First-principles data

| compound | space group | case | lab value | theory | calculated electronic band gap [eV] |
|---|---|---|---|---|---|
| TlHgCl₃ | Pnma, #62 | using the r2SCAN-rVV10 relaxed structure | band gap = 2.74 eV (single crystal, 292 K, optical absorption edge) | G₀W₀@r²SCAN, plus r²SCAN's shift by spin-orbit coupling | 4.31 |
| LiBaB₉O₁₅ | R3̄c, #167 | geometry optimized with r2SCAN | - | B3LYP | 7.68 |
| Cs₂Hg₆S₇ | P4₂nm, #102 | - | band gap = 1.63 eV (tetragonal) | HSEsol | 1.41 |
| rock-salt NaF | - | - | band gap = 11.6 eV (NaCl structure) | PBE0 | 9.24 |
| Cs₂In₂(Te₄O₁₀)(TeO₃)₂ | P1̄, #2 | geometry optimized with r2SCAN | - | PBEsol with ACBN0's U's | 3.82 |
| rock-salt KBr | - | - | band gap = 7.6 eV | revPBE | 4.40 |
| cubic ScN | - | - | band gap = 0.9 eV | HSEsol | 0.79 |
| TiS₃ | P2₁/m, #11 | using the r2SCAN-rVV10 relaxed structure | band gap = 1.3 eV | LAK | 0.68 |